Calculated properties

With LDA, we obtain for Mg₄SSe₃ (Pm-3m, #221) (P = 9 GPa) an atomic volume of 17 Å³ per atom.

Calculations on AlVO₄ (aluminum vanadium oxide) (F-43m, #216) (-2% (001) biaxial strain) with CHGNet 0.3.0 (machine-learned potential) yield an atomic volume of 22 Å³ per atom.

Calculations on SrZn₂Cl₆ (strontium zinc chloride) (C2/m, #12) with SevenNet-0+D3(BJ) (machine-learned potential) yield an atomic volume of 27 Å³ per atom.

With HSE06, we obtain for RuB (ruthenium boride) (P6₃/mmc, #194) an atomic volume of 10 Å³ per atom.

With r²SCAN, we obtain for β′-MoO₃ (+1% (001) biaxial strain) an atomic volume of 14 Å³ per atom. In the lab, unstrained MoO3 (P21/c) shows a volume of 13.18 Å³/atom (diffraction).

Calculations on TiHfCN (P4mm) with GGA-PBEsol yield an atomic volume of 11 Å³ per atom.

Calculations on LaHBrI (R3m, #160) (P = 1.5 GPa) with r²SCAN+D3(BJ) yield an atomic volume of 26 Å³ per atom.

With r²SCAN, we obtain for BaZrN₂ (barium zirconium nitride) (R-3m, #166) an atomic volume of 16 Å³ per atom.